Simulation summary

PBEsol gives Pb substituting for In in zinc-blende InP [F-43m] (1 in 27) (remark: doubtful) a substitutional energy of 1.36 eV. PBE gives the (110) surface of chalcopyrite AlCuSe₂ [I4̄2d] (7.9 Å slab) (remark: doubtful: it includes the strain energy of another functional's geometry) a specific surface energy of 0.41 J/m^2. LDA predicts that B substituting for C (4-fold site) in SnSi2C3 [Imm2] (1 in 15) (remark: doubtful: it includes the strain energy of another functional's geometry) has a substitutional energy of 1.24 eV. PET-MAD-S 1.6+D3(BJ) (machine-learned potential) gives the (010) surface of InN₃Sc₂ [Immm] (6.8 Å slab) a specific surface energy of 1.52 J/m^2. PBE+D3 gives the (112̄0) surface of AlAs₃Ga₂ [P3m1] (8.0 Å slab) an E_vac − E_CBM of 4.06 eV. optB88-vdW predicts that a two-dimensional structure of PtSe₂Te₂V [Cm] (2 monolayers) has an E_vac − E_F of 4.84 eV. PBEsol gives a neutral V_N center in ordered In₀.₅Al₀.₅N [I4̄2d] (supercell of 32 atoms) (remark: doubtful) a M_tot per cell of 0.079 Bohr magnetons and a largest local spin magnetic moment μ_spin of 0.009 Bohr magnetons. HSE06 predicts that the (112̄0) surface of Cs₂O [R3̄m] (6.4 Å slab) has an ionisation energy of 2.85 eV. r2SCAN+rVV10 predicts that As substituting for Te (site 3 of 4) in WTe2 [Pmn21] (1 in 16) has an average DOS within approximately ±0.4 eV of the Fermi level of 0.258 states/eV per atom. PET-OMat-S (machine-learned potential) predicts that the (110) surface of BC₂Sc₂ [I4/mmm] (9.4 Å slab) has a specific surface energy of 1.12 J/m^2. LDA gives the (010) surface of FeNiSi₂ [Pmn2₁] (15.9 Å slab) (remark: doubtful) an average DOS within approximately ±0.2 eV of the Fermi level of 0.623 states/eV per atom. PBEsol predicts that the (100) surface of ordered Si₁.₅Ge₀.₅C [C2] (9.9 Å slab) has a calculated minimum direct band gap of 0.522 eV. PBE+D3(BJ) gives CNa [Immm] a volume of 17.4 Å3/atom. Experimentally, CNa (Immm) has a volume of 18.05 Å³/atom (diffraction). LDA gives AsBi₄BrSe₃Te [Cm] (remark: doubtful: it includes the strain energy of another functional's geometry) an enthalpy of mixing ΔH_mix from the C2/m end members Bi₄AsTe₄Br and Bi₄AsSe₄Br of 5.277 meV/atom. PBEsol predicts that GeO₈Si₂Sn [C2] has an effective mass of electrons of 0.58 m₀. r²SCAN gives half-Heusler ZrCoSb [F-43m] a calculated maximum bandgap in the neighbourhood of the Fermi energy of 1.210 eV and a calculated electronic gap between occupied and empty levels of 1.210 eV.